Calculated properties

PBEsol gives Ti2Cr2C3 (R-3m) (on the lattice of Ti2Mo2C3) an electronic DOS in a window of about ±0.2 eV centered on the Fermi energy of 0.938 states/eV per atom, a spin polarization P close to the Fermi level of 30.31 % and a highest spin moment of any atom of 1.288 μ_B.
PBEsol predicts that Co$_{2}$PdFe$_{2}$ (C2/m, no. 12) has an average volume per atom of 11.8 Å^3/atom.
r2SCAN gives TlSe-type InGaSe$_{2}$ (I4/mcm, no. 140) (+1.6% uniaxial strain along [110]) an energy difference ΔE with respect to the unstrained lattice of 0.700 meV per atom and a uniaxial tensile stress (negative in compression) of 0.534 GPa.
r2SCAN gives 1T-niobium ditelluride (-0.8% uniaxial strain along [11-20]) an electronic DOS in a window of about ±0.2 eV centered on the Fermi energy of 0.614 states/eV per atom and a mean magnitude of the group velocity on the Fermi surface of 4.667 10⁵ m/s.
r2SCAN+rVV10 gives CaPdO$_{3}$ (P6$_{3}$mc, no. 186) a hole effective mass m$_{h}$* harmonically averaged over directions of 2.043 mₑ.
LDA predicts that AgP$_{2}$VS$_{6}$ (P2/c, no. 13) has an electronic DOS in a window of about ±0.4 eV centered on the Fermi energy of 0.328 states/eV per atom, a spin polarization P close to the Fermi level of 22.90 % and a highest spin moment of any atom of 1.162 μ_B.
HSE06 predicts that FeIr2Al4 (I4/mmm) has an electronic DOS in a window of about ±0.2 eV centered on the Fermi energy of 0.180 states/eV per atom.
HSE06 gives NiAs-type BaO (P63/mmc) an average volume per atom of 20.4 Å^3/atom.
PBEsol gives RbCrTe$_{2}$O$_{8}$ (P-3, no. 147) (remark: doubtful: the gap is so narrow that the bands may be inverted) a conduction-band effective mass of 0.57 mₑ.
r2SCAN+D3(BJ) predicts that AgNCO (P21/m) (at 3 GPa) has a lattice parameter a of 3.156 Å, a b lattice parameter of 5.935 Å, a c lattice constant of 5.513 Å, a calculated density of 4.837 g/cm³, a mean nearest-neighbour distance of 1.426 Å and a minimum first-shell distance around C of 1.196 Å. As measured, AgNCO (P21/m) has a = 5.474, b = 6.378, c = 3.417 Å (neutron powder diffraction, on the paper's own axes). As measured, AgNCO (P21/m) at ambient pressure has a density of 4 g/cm³ (293 K).
rev-vdW-DF2 predicts that GaAlS2 (P-6m2) has a hole effective mass m$_{h}$* harmonically averaged over directions of 0.488 mₑ, a G$_{Hill}$ of 21.72 GPa, an isotropic Young's modulus in the Voigt–Reuss–Hill (VRH) scheme of 53.96 GPa, an elastic stiffness coefficient c$_{11}$ of 111.2 GPa and an elastic stiffness coefficient c$_{12}$ of 29.74 GPa.
evGW@r2SCAN gives HfTiS$_{3}$Se (Cm, no. 8) (+3.6% shear strain between [001] and [010]) a calculated E$_{gap}$ of 1.29 eV.